DFT results

| Formula | Space group | Case | Theory | Remark | Result | experiment |
|---|---|---|---|---|---|---|
| CdZnTe2 | Amm2 | - | OFR2 | - | density of states within about 0.2 eV of the Fermi energy 0.263 states/eV per atom; average Fermi velocity 5.510 10⁵ m/s | - |
| AlB2-type niobium diboride | P6/mmm | +2.4% biaxial strain in the (10-10) plane | DFT (r2SCAN) | - | density of states within about 0.2 eV of the Fermi energy 0.361 states/eV per atom; average Fermi velocity 8.015 10⁵ m/s; strain-induced change in total energy 19.94 meV/atom; half-trace of the in-plane stress tensor (compression negative) 13.93 GPa | - |
| VMnIrAu | Pmmm | - | r2SCAN+rVV10 | doubtful | density of states within about 0.2 eV of the Fermi energy 0.469 states/eV per atom; average Fermi velocity 3.982 10⁵ m/s; spin polarization near the Fermi level -63.61 %; largest local spin magnetic moment μ_spin 3.734 μ_B; μ_orb of the most magnetic element 0.004 μ_B | - |
| W3Mo3Ni2 | P4mm | +1.5% shear strain between [001] and [110] | r2SCAN+rVV10 | - | density of states within about 0.2 eV of the Fermi energy 0.758 states/eV per atom; strain-induced change in total energy 1.515 meV/atom; shear stress τ 2.272 GPa | - |
| TiAl5TaCr2 | Cm | - | optPBE-vdW | - | density of states within about 0.2 eV of the Fermi energy 0.609 states/eV per atom | - |
| AsTe | Fm-3m | - | GW (G₀W₀@PBEsol) | - | density of states within about 0.2 eV of the Fermi energy 0.551 states/eV per atom; average Fermi velocity 14.28 10⁵ m/s | - |
| CrCo4Ga3 | P4/mmm | at 16 GPa | DFT (r2SCAN) | - | density of states within about 0.2 eV of the Fermi energy 0.429 states/eV per atom; spin polarization near the Fermi level 54.10 %; largest local spin magnetic moment μ_spin 1.687 μ_B; μ_orb of the most magnetic element -0.001 μ_B | - |
| Hf3RhNi2Al3 | P-62m | - | DFT (PBEsol) | - | density of states within about 0.2 eV of the Fermi energy 0.560 states/eV per atom; G_Hill 63.22 GPa; Young's modulus E in the Hill approximation 167.5 GPa; C11 242.5 GPa; C12 94.73 GPa; C13 145.0 GPa | - |
| CaMgAu4 | F-43m | - | r2SCAN-L | - | density of states within about 0.2 eV of the Fermi energy 0.541 states/eV per atom | - |
| Re2GaC | P-6m2 | - | DFT (LDA) | - | density of states within about 0.2 eV of the Fermi energy 0.699 states/eV per atom; average Fermi velocity 4.202 10⁵ m/s | - |
| FePdAl2 | P4/mmm | on the lattice of FeNiAl2 | DFT (r2SCAN) | - | density of states within about 0.2 eV of the Fermi energy 0.204 states/eV per atom; average Fermi velocity 6.499 10⁵ m/s | - |
| Hg2BeTe3 | P-3m1 | - | DFT (r2SCAN) | - | density of states within about 0.2 eV of the Fermi energy 0.512 states/eV per atom | - |
| AgMnF3 | Pm-3m | - | MGGAC | - | density of states within about 0.2 eV of the Fermi energy 0.176 states/eV per atom; spin polarization near the Fermi level 76.96 %; largest local spin magnetic moment μ_spin 4.552 μ_B | - |
| LiAgVF6 | P312 | on the lattice of NaLiVF6 | DFT (PBEsol) | - | density of states within about 0.2 eV of the Fermi energy 0.690 states/eV per atom; spin polarization near the Fermi level 100 %; largest local spin magnetic moment μ_spin 1.042 μ_B | - |
| SrAgAs | P-6m2 | - | DFT (LDA) | - | density of states within about 0.2 eV of the Fermi energy 0.179 states/eV per atom; average Fermi velocity 3.750 10⁵ m/s | - |
| Ta2Co2Al | P4/mbm | - | DFT (PBEsol) | - | density of states within about 0.2 eV of the Fermi energy 0.615 states/eV per atom | - |
| NbSn2S6 | C2/m | - | HSE06+D3(BJ) | - | density of states within about 0.2 eV of the Fermi energy 0.155 states/eV per atom | - |
| Lu2GeSe | R-3m | on the lattice of Lu2SiSe | r2SCAN-L | - | density of states within about 0.2 eV of the Fermi energy 0.151 states/eV per atom; average Fermi velocity 5.442 10⁵ m/s | - |
| rock-salt HfN | Fm-3m | - | DFT (r2SCAN) | - | density of states within about 0.2 eV of the Fermi energy 0.294 states/eV per atom; average Fermi velocity 11.25 10⁵ m/s; G_Hill 173.8 GPa; Young's modulus E in the Hill approximation 433.0 GPa; VRH Poisson's ratio 0.246; polycrystalline longitudinal elastic wave velocity v_l 6.112 km s⁻¹ | shear modulus 141 GPa (isotropic average), Young's modulus 530 GPa (fcc), Poisson's ratio 0.28 (sound velocity) |
| IrPtNi3Al5 | P4mm | +1.2% biaxial strain in the (001) plane | DFT (PBEsol) | - | density of states within about 0.2 eV of the Fermi energy 0.348 states/eV per atom; strain-induced change in total energy 1.827 meV/atom; half-trace of the in-plane stress tensor (compression negative) 2.199 GPa | - |
| NiCu4Al2 | R-3m | +1.6% uniaxial strain along [11-20] | hybrid DFT (HSE06) | - | density of states within about 0.2 eV of the Fermi energy 0.254 states/eV per atom | - |
| RhCu3Al3 | R3m | - | DFT (r2SCAN) | - | density of states within about 0.2 eV of the Fermi energy 0.375 states/eV per atom | - |
| La4Ru4AlGa | C2 | - | HSEsol | - | density of states within about 0.2 eV of the Fermi energy 0.294 states/eV per atom | - |
| GeSeTe | - | two-dimensional (2D) nanosheet, -1% biaxial strain in its plane | SOGGA | - | density of states within about 0.2 eV of the Fermi energy 0.675 states/eV per atom; strain-induced change in total energy 2.202 meV/atom; mean in-plane 2D stress (positive = tensile) -0.508 N/m | - |
| LaCo2 | Fd-3m | spins alternating (001) planes | DFT (PBEsol) | - | density of states within about 0.2 eV of the Fermi energy 1.401 states/eV per atom; largest local spin magnetic moment μ_spin 0.003 μ_B; energy relative to the ferromagnetically initialized state -0.09 meV per Co atom | - |
| CrMoCN | P3m1 | - | r2SCAN+rVV10 | - | density of states within about 0.2 eV of the Fermi energy 0.501 states/eV per atom; average Fermi velocity 4.091 10⁵ m/s | - |
| LuN2 | Fm-3m | - | DFT (PBEsol) | - | density of states within about 0.2 eV of the Fermi energy 1.267 states/eV per atom; average Fermi velocity 3.467 10⁵ m/s | - |
| BaCu2Si | P63/mmc | - | DFT (r2SCAN) | - | density of states within about 0.2 eV of the Fermi energy 0.378 states/eV per atom | - |
| BiSbAs2 | R3m | - | rev-vdW-DF2 | - | density of states within about 0.2 eV of the Fermi energy 0.197 states/eV per atom; average Fermi velocity 5.266 10⁵ m/s | - |
| NiCu5 | Cmmm | at 5 GPa | vdW-DF2 | - | density of states within about 0.2 eV of the Fermi energy 0.374 states/eV per atom | - |
| gamma titanium monoaluminide | - | +0.75% uniaxial strain along [110] | DFT (r2SCAN) | - | density of states within about 0.2 eV of the Fermi energy 0.808 states/eV per atom; average Fermi velocity 4.038 10⁵ m/s; strain-induced change in total energy 0.332 meV/atom; σ (uniaxial, tension positive) 1.093 GPa | - |
| CoPd5 | Cmmm | at 7.5 GPa | BLYP | - | density of states within about 0.2 eV of the Fermi energy 1.406 states/eV per atom; spin polarization near the Fermi level -56.31 %; largest local spin magnetic moment μ_spin 2.108 μ_B | - |